Simulation summary

IrMnPdTi [P42/mmc] was studied in r²SCAN+rVV10, where its total magnetic moment per atom equals 0.95 μB per atom.

Ag5Si2Y2 [P4/mmm] (at the lattice parameters of Y2Pd5Si2) was studied in PBEsol, where its compression modulus equals 169 GPa.

infinite-layer nickelate GdNiO2 (external pressure of 12 GPa) was studied in HSEsol, where its total magnetic moment per atom equals 1.99 μB per atom.

Within r²SCAN+D3(BJ), WSSe [P3m1] is found to have an E_f of -0.78 eV/atom.

Within SCAN+rVV10, C2Hf3O2Ti [P-3m1] (remark: doubtful: it includes the strain energy of another functional's geometry) is found to have an E_f of -1.94 eV/atom.

Within r2SCAN, AgMnSe4SnZn [C2] (spin spiral with a rotation angle of 120°) is found to have a total magnetic moment per atom of 0.00 μB per atom.

Within PBEsol, TiMnCo4 [F-43m] (-1.5% biaxial strain in the (001) plane) is found to have a strain-induced change in total energy of 5.003 meV atom⁻¹ and a direction-averaged in-plane stress σ_ip (positive for tension) of -4.774 GPa.

Within SCAN, NbO [Pm-3m] (-1.5% uniaxial strain along [111]) is found to have an electronic DOS in a window of about ±0.2 eV centered on the Fermi energy of 0.330 states/eV per atom.

Experimentally, unstrained Mn4N (Pm-3m) has a = 3.867 Å (diffraction) and a density of 6.76 g/cm³ (X-ray). tetramanganese nitride (Mn4N) [Pm-3m] (uniaxial [111] strain of +0.8%) was studied in PBEsol (remark: doubtful), where its cell parameter a equals 3.694 angstrom, its theoretical density equals 7.702 g/cm3, its mean nearest-neighbour (NN) spacing equals 1.998 angstrom, its shortest Mn–neighbor distance in the first coordination shell equals 1.847 angstrom, its maximum first-shell Mn–neighbour separation r_max equals 2.621 angstrom and its mean transverse strain ε_trans equals -0.210 %.

AlO3Ti [Pnma] (uniaxial [010] strain of +1.5%) was studied in r2SCAN, where its cell parameter a equals 5.167 angstrom, its length of lattice vector b equals 7.207 angstrom, its unit-cell parameter c equals 4.840 angstrom, its theoretical density equals 4.527 g/cm3, its mean nearest-neighbour (NN) spacing equals 1.916 angstrom and its shortest Ti–neighbor distance in the first coordination shell equals 2.038 angstrom.

Within PET-OMat-S (machine-learned potential), CrPt4Zn [P4/mmm] (remark: not the ground state) is found to have an E_f of -0.31 eV/atom.

MgCd3S2Se2 [R3m] (+3% biaxial strain in the (0001) plane, other dimensions held) was studied in HSE06, where its calculated E_g equals 1.03 eV.

H8N2S2Sn4 [C2/c] (under biaxial strain of +2% in the (001) plane, other dimensions fixed) was studied in DSH, where its calculated E_g equals 3.65 eV.

C3TiV3 [R3m] ((0001)-plane biaxial strain: +1.5%) was studied in r²SCAN+rVV10, where its electronic DOS in a window of about ±0.2 eV centered on the Fermi energy equals 0.684 states/eV per atom.

Within r2SCAN, NaInHfF6 [P312] is found to have an effective mass of electrons of 0.73 mₑ.

AlGaIr4Mn2 [P4/mmm] was studied in LDA, where its stiffness matrix element C13 equals 234.1 GPa, its stiffness matrix element C33 equals 349.5 GPa, its stiffness matrix element C44 equals 158.1 GPa, its maximum spin magnetic moment on a single atom equals 3.355 Bohr magnetons, its m_L (most magnetic element) equals 0.108 Bohr magnetons and its isotropic Poisson ratio (VRH) equals 0.329.